Simulation summary

With rSCAN, we obtain for trigonal Ta2Ag (P-3m1, no. 164) (lattice parameters set to Mo2Ag values) a density of states within about 0.2 eV of the Fermi level of 0.917 states/eV per atom and a mean Fermi velocity of 4.015 10⁵ m/s.
With PBEsol, we obtain for purple plague (AuAl2) (Fm-3m, no. 225) a density of states within about 0.2 eV of the Fermi level of 0.301 states/eV per atom, a mean Fermi velocity of 10.96 10⁵ m/s, a shear modulus (Hill average) of 41.93 GPa, a Young's modulus (Hill average) of 112.2 GPa, an elastic constant C11 of 154.6 GPa and an elastic constant C12 of 95.70 GPa.
Calculations on tetragonal SiS2 (under biaxial strain of +1.5% in the (001) plane) with LDA yield a lattice constant a of 5.448 Å, a lattice constant c of 8.497 Å, a density of 2.429 g/cm³, a mean distance to the nearest neighbour of 2.133 Å, a shortest distance from S to its first shell of neighbours of 2.133 Å and a longest distance from S to its first shell of neighbours of 2.133 Å. In the lab, unstrained SiS2 (I-42d) shows a = 5.42, c = 8.718 Å (X-ray diffraction). In the lab, unstrained SiS2 (orthorhombic, Ibam) shows a density of 2.02 g/cm³.
With PBEsol, we obtain for orthorhombic TiPdSi2 (Pmc2_1, no. 26) (under biaxial strain of -0.5% in the (100) plane) a density of states within about 0.2 eV of the Fermi level of 0.439 states/eV per atom, an energy relative to the unstrained cell of 0.489 meV/atom and a mean in-plane stress, positive in tension of -0.833 GPa.
Calculations on tetragonal Fe2Ni (I4/mmm, no. 139) (I4/mmm before relaxation) with r2SCAN yield a volume of 11.4 Å³ per atom.
With PBEsol, we obtain for orthorhombic CsSnI2Br (Imma, no. 74) (Imma ordering) an energy relative to the P4/mmm order of 2.351 meV/atom.
Calculations on cubic ErRePt4 (F-43m, no. 216) with PBEsol yield a density of states within about 0.2 eV of the Fermi level of 1.609 states/eV per atom, a spin polarisation near the Fermi level of -46.21 % and a largest spin moment on one atom of 2.687 μB.
Calculations on WC-type TaC (P-6m2, no. 187) with LDA yield a density of states within about 0.2 eV of the Fermi level of 0.779 states/eV per atom, a mean Fermi velocity of 3.868 10⁵ m/s, a shear modulus (Hill average) of 150.8 GPa, a Young's modulus (Hill average) of 391.5 GPa and an energy relative to the P-62m structure of -114.8 meV/atom. In the lab, TaC (Fm-3m) shows a shear modulus of 216 GPa (room-temperature experiment of Brown et al. 1966) and a Young's modulus of 560 GPa.